DFT results

| Crystal | Space group | System | Functional | Remark | Result | experimental value |
|---|---|---|---|---|---|---|
| CsLiCdTe2 | I-4m2 | - | DSH | - | theoretical E_gap 2.82 eV | - |
| WAuNi2 | I-4m2 | - | RPA@r²SCAN | - | E_form 0.22 eV/atom | - |
| BaSr₂S₃ | Immm | - | vdW-DF-cx | doubtful: it includes the strain energy of another functional's geometry | E_form -2.10 eV/atom | - |
| VFeSb | F-43m | -2.4% biaxial strain in the (001) plane | DFT (PBEsol) | - | lowest optical-branch frequency at the BZ center (negative for an imaginary mode) 203.3 1/cm | - |
| Ac2SeSBr2 | P-4m2 | +1% biaxial strain in the (001) plane | r2SCAN meta-GGA | without LO-TO splitting | highest Γ-point phonon frequency 208 1/cm | - |
| CdGa₄P₄Se | R3m | uniaxially strained by -1% along [0001] | DD-r²SCANH | - | theoretical lowest direct bandgap 2.272 eV | - |
| scheelite-type sodium bismuth double tungstate | I4̄ | - | r2SCAN meta-GGA | - | theoretical lowest direct bandgap 3.902 eV | NaBiW2O8 (alloy, I41/a): band gap 3.47 eV (optical absorption) |
| InGa₃NAs₃ | Pm | (010) biaxial strain, ε = +2% | HSEsol | - | theoretical E_gap 0.00 eV | - |
| Zn₄SnTe₅ | I4/mmm | - | MACE-MPA-0 (machine-learned potential) | - | V/N 25.9 Å3/atom | - |
| Au5BiF8 | C2/m | - | SOGGA11 | doubtful: it includes the strain energy of another functional's geometry | E_form -0.65 eV/atom | - |
| Al₂TaNbO₈ | Imm2 | - | DFT (PBEsol) | - | aggregate compressional wave velocity V_P 7.859 km s⁻¹; isotropic aggregate V_S 4.346 km s⁻¹; Θ_D (elastic) 662.5 K | - |
| Nb₃C | Cmcm | constrained to the V₃C lattice | r2SCAN meta-GGA | - | λ_e-ph 0.526; electron mean free path at 300 K 6.542 nm | - |